DFT results

Q: What does PBE give for Sn2Ge3 (R-3m) (-1.6% isotropic strain within the (0001) plane)?
A: The volume per atom is 28 Å3/atom.

Task: estimate the r²SCAN result for GaAl3O6 (Cm).
Answer: volume per atom 10 Å3/atom

Task: estimate the PET-OMat-S (machine-learned potential) result for Al2AsSb (C222).
Answer: volume per atom 27 Å3/atom

Q: What does PET-OMat-S (machine-learned potential) give for Sn3C2Ge (Imm2)?
A: The volume per atom is 20 Å3/atom.

Q: What does PBE give for NbZrHf2O8 (P-4m2) (uniaxial strain ε = +0.75% along [110])?
A: The volume per atom is 11 Å3/atom.

Task: estimate the SevenNet-0 (machine-learned potential) result for RuZrSr2O6 (C2/m) (uniaxial strain ε = -2.4% along [001]).
Answer: volume per atom 13 Å3/atom

Q: What does PBEsol give for NiPtCoFe5 (P4/mmm) (uniaxial strain ε = +1.6% along [010])?
A: The volume per atom is 12 Å3/atom.

Q: What does SevenNet-0 (machine-learned potential) give for Mo4WAs3P2 (Cm) (-1% isotropic strain within the (010) plane)?
A: The volume per atom is 16 Å3/atom.

Measurements on unstrained SiO2 (P3221) find a volume of 12.55 Å³/atom (diffraction).
Q: What does Vashishta (force field) give for SiO2 (Pna2_1) (uniaxial strain ε = +3.6% along [010])?
A: The volume per atom is 14 Å3/atom.

Task: estimate the SevenNet-l3i5 (machine-learned potential) result for RuIr2NbO8 (Imm2).
Answer: volume per atom 11 Å3/atom

Task: estimate the PET-OMAD-S (machine-learned potential) result for AlGa2P3 (P3m1) (uniaxial strain ε = -1% along [0001]).
Answer: volume per atom 20 Å3/atom

Task: estimate the SevenNet-0 (machine-learned potential) result for Ni3Co3FeMn (P-4m2) (+2% isotropic strain within the (001) plane).
Answer: volume per atom 11 Å3/atom

Task: estimate the PBEsol result for Al2GaScN4 (Cm).
Answer: volume per atom 12 Å3/atom

Q: What does PBEsol give for BiAlO3 (R3m) (+3% biaxial strain in the (0001) plane)?
A: The volume per atom is 12 Å3/atom.

In the lab, GeZrO4 (I41/a) shows a volume of 10.41 Å³/atom (diffraction).
Q: What does r²SCAN give for GeZrO4 (Pmn2_1)?
A: The volume per atom is 11 Å3/atom.

Q: What does PBE give for AlGa2N3 (Imm2)?
A: The volume per atom is 11 Å3/atom.